According to r2SCAN0, Zr5Pb3 (space group P63/mcm) has a lattice parameter along the a axis of 8.579 Å and a c-axis length of 5.836 Å. In the lab, it shows a = 8.53 Å (Mn5Si3 type). At the optB88-vdW level, MoSi2-type OsAl$_{2}$ shows a lattice parameter along the a axis of 3.188 Å and a c-axis length of 8.312 Å. In experiments on it, a = 3.162, c = 8.302 Å (MoSi2 type). According to DFT (r2SCAN), NaSb (space group P21/c) has a lattice parameter along the a axis of 6.788 Å, a length of lattice vector b of 6.325 Å, a c-axis length of 12.472 Å and a unit-cell angle β of 117.29 deg. As measured, it has a = 6.8, b = 6.34, c = 12.48 Å (experimental cell quoted from Crystal Structures 1, on the paper's own axes). According to PBE+D3, holmium phosphate (space group I4$_{1}$/amd, #141) has a lattice parameter along the a axis of 6.883 Å and a c-axis length of 6.017 Å. Experiment gives it a = 6.882, c = 6.025 Å (tetragonal). According to PBE0, La$_{3}$LuSe$_{6}$ (space group Pnnm, #58) has a lattice parameter along the a axis of 14.728 Å, a length of lattice vector b of 17.734 Å and a c-axis length of 4.179 Å. Measurements on La3LuSe6 (Pnnm) find a = 14.62, b = 17.574, c = 4.154 Å (single crystal, 193 K, single-crystal X-ray diffraction, on the paper's own axes). At the optB88-vdW level, 3R-copper gallium oxide shows a lattice parameter along the a axis of 3.007 Å and a c-axis length of 17.308 Å. Experimentally, it has a = 2.977, c = 17.171 Å (delafossite). At the r2SCAN0 level, Cs3Bi2Br9 (space group P-3m1) shows a lattice parameter along the a axis of 8.022 Å and a c-axis length of 9.914 Å. As measured, it has a = 7.985 Å (layered vacancy-ordered triple perovskite, powder XRD). At the DFT (PBE) level, Sc$_{2}$Al (space group P6$_{3}$/mmc, #194) shows a lattice parameter along the a axis of 4.898 Å and a c-axis length of 6.160 Å. Measurements on Sc2Al (P63/mmc) find a = 4.888, c = 6.166 Å (Ni2In type, powder, X-ray diffraction). According to MS2, HfMo2 (space group Fd-3m) has a lattice parameter along the a axis of 7.507 Å. Experiment gives it a = 7.56 Å (C15 Cu2Mg type). According to SCAN, fcc platinum has a lattice parameter along the a axis of 3.913 Å. When Pt (Fm-3m) is measured, a = 3.924 Å (cubic). According to vdW-DF2, Sc$_{3}$CrO$_{6}$ (space group R$\bar{3}$, #148) has a lattice parameter along the a axis of 8.948 Å and a c-axis length of 10.419 Å. As measured, Sc3CrO6 (R-3) has a = 8.82, c = 10.22 Å. At the HSEsol level, CsCl-type HfRh shows a lattice parameter along the a axis of 3.230 Å. When it is measured, a = 3.227 Å (diffraction).